First-principles data

Calculations on OsP4 (P-1) (no spin) with DFT (r2SCAN) yield a theoretical density of 6.66 g cm⁻³ and an E_coh of 4.62 eV/atom. Measurements on OsP4 (r (CdP4 type), P21/c) find a density of 6.78 g/cm³ (298 K, X-ray density).
With r2SCAN+U, we obtain for Ag2CuFeO4 (P2/m) a cell volume per atom of 12.1 Å³ per atom.
Calculations on Ca3Ga2N4 (C2/c) with DFT (r2SCAN) yield a theoretical density of 4.27 g cm⁻³, a decomposition energy ΔE_d (compound minus competing phases) of -36 meV per atom and an E_coh of 4.39 eV/atom. In experiments on Ca3Ga2N4 (C2/c), the density is 4.211 g/cm³ (α, monoclinic, X-ray density).
Calculations on Ba2Ni3Sb4 (C2/c) with DFT (PBE) yield a net spin moment of 0.00 μ_B/atom.
With DFT (PBE), we obtain for Ba2BiNbO6 (R3) a formation energy of -2.46 eV/atom.
With r2SCAN+U, we obtain for MnFe2GeO6 (R3) a theoretical density of 5.42 g cm⁻³ and a decomposition energy ΔE_d (compound minus competing phases) of 29 meV per atom.
Calculations on GdBO3 (Pbcm) with DFT (PBE) yield a max. atomic moment of 6.79 μB, a saturation magnetisation μ_0M_s of 0.00 T and a lowest energy among non-FM spin configurations, referenced to FM of -2 meV per magnetic atom. In the lab, GdBO3 (C2/c) shows a saturation moment per atom of 1.32 μB (powder, 2 K, magnetisation saturated in 9 T).
Calculations on CsNa3SiO4 (C2/c) with DFT (r2SCAN) yield a theoretical density of 3.74 g cm⁻³, a decomposition energy ΔE_d (compound minus competing phases) of 19 meV per atom and an E_coh of 4.44 eV/atom.
With r2SCAN+rVV10, we obtain for NiCrO4 (Cmcm) a cell volume per atom of 11.1 Å³ per atom. Experimentally, NiCrO4 (Cmcm) has a volume of 11.51 Å³/atom (diffraction).
Calculations on Ag2ZnSnS4 (I-42m) with r2SCAN+rVV10 yield a calculated VBM–CBM gap of 0.65 eV.
With r2SCAN+rVV10, we obtain for CsTiNbO5 (Pnma) a bulk modulus K of 81 GPa.
Calculations on PtIBr (R-3) with r2SCAN+D4 yield a calculated VBM–CBM gap of 1.46 eV.